With SevenNet-l3i5 (machine-learned potential), we obtain for monoclinic SbTa₅ in #10 (remark: doubtful: it relaxed to a cell whose proportions differ from the given one's by over 8%) a V/N of 18.7 Å³ per atom.
With r2SCAN meta-GGA, we obtain for antifluorite K₂O a V/N of 21.5 Å³ per atom. In experiments on it, the volume is 22.22 Å³/atom (diffraction).
With r2SCAN meta-GGA, we obtain for orthorhombic Au₇NbPd in #44 a V/N of 17.3 Å³ per atom.
With PET-MAD-S 1.6 (machine-learned potential), we obtain for orthorhombic Hg₃InMg₃Tl₂Y₃ in #44 a V/N of 23.7 Å³ per atom.
With DFT (PBEsol), we obtain for orthorhombic Co₃Ni₃Pd₂ in #47 a V/N of 11.6 Å³ per atom.
With PET-OMat-S (machine-learned potential), we obtain for InGa6P4Sb3 in Cm a V/N of 25.2 Å³ per atom.
Calculations on CuBiS2 in Fdd2 with DFT (PBEsol) yield a V/N of 21.2 Å³ per atom. In the lab, CuBiS2 (Pnma) shows a volume of 21.85 Å³/atom (diffraction).
Calculations on orthorhombic NiO₂SSr in #63 with PET-MAD-S 1.6 (machine-learned potential) yield a V/N of 15.0 Å³ per atom.